Simulation summary

According to r2SCAN+U, a random alloy of Ni0.75Co0.25Ta2O6 [P42/mnm] has a volume of 11.4 Å³ per atom.
At the r2SCAN+rVV10 level, 2H-MoS$_{2}$ shows a volume of 18.2 Å³ per atom. Experimentally, MoS2 (P63/mmc) has a volume of 17.86 Å³/atom (diffraction).
At the DFT-r2SCAN level, a substitutionally disordered alloy of LaIn$_{0.625}$Sc$_{0.375}$O$_{3}$ [Pnma] shows a volume of 13.8 Å³ per atom.
At the DFT-r2SCAN level, corundum-type In$_{2}$O$_{3}$ [R-3c] shows a volume of 12.8 Å³ per atom. Measurements on it find a volume of 12.61 Å³/atom (diffraction).
According to r2SCAN+U, FeMnBaF$_{7}$ [P2$_{1}$/c] has a volume of 13.8 Å³ per atom. In experiments on FeMnBaF7 (P21/c), the volume is 13.90 Å³/atom (diffraction).
At the r2SCAN+rVV10 level, NbSe2 [P63/mmc] shows a volume of 22.0 Å³ per atom. Experiment gives NbSe2 (P-6m2) a volume of 21.56 Å³/atom (diffraction).
According to DFT-r2SCAN, GaNi$_{2}$O$_{4}$ [Fd-3m] has a volume of 9.8 Å³ per atom.
At the DFT-r2SCAN level, AlGaIr$_{2}$Co$_{2}$Ti$_{2}$ [P-4m2] shows a volume of 13.5 Å³ per atom.